Simulation summary

formula	symmetry	case	theory	remark	result	experimental value
In₅La₄Te₁₃	Pbam, No. 55	-	r2SCAN	-	DOS near EF (about ±0.4 eV) 0.173 states/eV per atom; shear modulus (VRH average) 19.71 GPa; isotropic Young's modulus in the Voigt–Reuss–Hill (VRH) scheme 51.79 GPa; Poisson's ratio from the Hill-averaged bulk and shear moduli 0.314; longitudinal sound velocity vl (polycrystalline) 3.415 km/s; S-wave velocity of the polycrystalline material 1.778 km/s	-
NbWO₄	I4₁md, No. 109	-	PBEsol	-	formation energy from the elements -2.30 eV atom⁻¹	-
Be3CdHg3S7	R3m	+0.5% uniaxial strain along [0001]	PBEsol	-	strain energy 0.185 meV per atom; uniaxial stress (tension positive) 0.610 GPa	-
AgLa2O3H	Immm	-	r2SCAN+rVV10	doubtful: it includes the strain energy of another functional's geometry	formation energy from the elements -2.26 eV atom⁻¹	-
ScMnCo	Amm2	-	PBE	-	max. atomic spin moment ms 2.170 μB	-
Cu₅Co₉	Amm2, No. 38	ε_biax = +3.6% in the (001) plane	PBEsol	-	DOS near EF (about ±0.4 eV) 1.028 states/eV per atom; spin polarisation near the Fermi level -65.37 %; max. atomic spin moment ms 1.618 μB; mean biaxial stress (tension positive) 11.18 GPa	-
GaBaSiF	P4/nmm, No. 129	-	r2SCAN	-	DOS near EF (about ±0.2 eV) 0.128 states/eV per atom	-
PtTi₅	Cmmm, No. 65	-	LDA	-	calculated electronic band gap 0.00 eV	-
Al₂Ca₂Se₅	P-3m1, No. 164	-	r2SCAN+D3(BJ)	-	calculated Eg (direct) 1.367 eV	-
AlZr₂O	P6₃/mmc, No. 194	-	GAM	-	formation energy from the elements -1.14 eV atom⁻¹	-
InY₃Mg₂	Cmmm, No. 65	-	PBEsol	-	crystallographic density Dx 4.566 g/cm3; average nearest-neighbor distance ⟨dNN⟩ 3.214 Å; a 5.258 Å; lattice constant b 15.88 Å; c lattice constant 3.747 Å; avg. 1NN shell distance (Y site) 3.334 Å	-
InRh₂Nb₂Sb	I-42d, No. 122	-	PBEsol	-	lowest zone-centre optic mode frequency (negative when imaginary) 95.44 cm^-1	-
LaNi4Ag	F-43m	-	HSE06	-	average volume per atom 14.8 Å3/atom	-
cubic double perovskite lead cobalt tungstate	-	-	PET-OMat-S (machine-learned potential)	without LO-TO splitting	maximum zone-center phonon frequency (no LO-TO splitting) 799 cm^-1	-
MgZn5STe3Se2	Pm	-	HSE06	-	calculated Eg (direct) 1.967 eV	-
Ga₂Fe₅Si	I4/mmm, No. 139	ε_biax = +0.75% in the (001) plane	PBEsol	-	average volume per atom 11.0 Å3/atom	-
ZnCa	Pm-3m, No. 221	-	r2SCAN	-	average volume per atom 24.4 Å3/atom	-
Ga₃Al₅N₄As₄	Cm, No. 8	-	PET-MAD-S 1.6 (machine-learned potential)	-	average volume per atom 16.6 Å3/atom	-
TaCs₂Br₆	P-3m1, No. 164	-	MACE-MPA-0 (machine-learned potential)	-	c11 18.32 GPa; c12 7.04 GPa; c13 4.74 GPa; c33 19.39 GPa; c44 -0.11 GPa	-
Na2SiN2	C2/m	on the lattice of Na2CN2	PBEsol	-	average nearest-neighbor distance ⟨dNN⟩ 1.828 Å; average Si-site bond length (2 nearest neighbors) 1.584 Å	-
RhFeReGe	F-43m, No. 216	-	MACE-MPA-0 (machine-learned potential)	doubtful: the cell is unstable against strain in DFT	c11 143.0 GPa; c12 250.6 GPa; c44 12.15 GPa	-
TlI-type tin(II) sulfide	-	ε_biax = +3% in the (001) plane	HSE12s	-	calculated electronic band gap 0.66 eV	unstrained SnS (alpha-SnS, orthorhombic Pnma): band gap 1.05 eV
In₂CaTe₄	I422, No. 97	ε_biax = -4.5% in the (001) plane	r2SCAN	-	average volume per atom 32.2 Å3/atom	-
Ta₂As₂SO	P-1, No. 2	-	PBEsol	-	formation energy from the elements -0.94 eV atom⁻¹	-
PbTiO3	R3m	on the lattice of PbHfO3	HSE06+BSE	-	ground-state direct-exciton binding energy 0.475 eV; optical gap (lowest bright exciton) 3.616 eV; reflectance at 589 nm 19.75 %; index of refraction n for 589 nm light 2.599	unstrained PbTiO3 (P4mm): refractive index 2.668 (ceramic, at 633 nm, 300 K, ellipsometry)
RuSrBa₂O₆	R-3, No. 148	-	TM	doubtful: it includes the strain energy of another functional's geometry	formation energy from the elements -2.23 eV atom⁻¹	-
Zn₄HgS₃Se₂	Imm2, No. 44	-	vdW-DF2	doubtful: it includes the strain energy of another functional's geometry	formation energy from the elements -0.65 eV atom⁻¹	-
Sn₃GaIn₂Ag₂	C222, No. 21	ε_biax = -1% in the (100) plane	HSEsol	doubtful: it relaxed to a cell whose proportions differ from the given one's by over 8%	average volume per atom 22.4 Å3/atom	-
iron distannide	Fddd, No. 70	-	PET-OMat-S (machine-learned potential)	-	shear modulus (VRH average) 52.41 GPa; isotropic Young's modulus in the Voigt–Reuss–Hill (VRH) scheme 129.5 GPa; Poisson's ratio from the Hill-averaged bulk and shear moduli 0.235; longitudinal sound velocity vl (polycrystalline) 4.237 km/s; S-wave velocity of the polycrystalline material 2.493 km/s; Debye temperature from elastic constants 306.9 K	-
V₂Ti₅	R-3m, No. 166	-	PBEsol	-	average volume per atom 15.6 Å3/atom	-
ZnSe	P63mc	-2.4% uniaxial strain along [11-20]	HISS	-	calculated electronic band gap 2.87 eV	unstrained ZnSe (F-43m): band gap 2.8 eV (bulk)
corundum-type In2O3	R-3c	+6.75% shear strain between [1-100] and [11-20]	DD-RSH-CAM	-	calculated Eg (direct) 3.477 eV	unstrained In2O3 (cubic bixbyite, Ia-3): optical gap 3.75 eV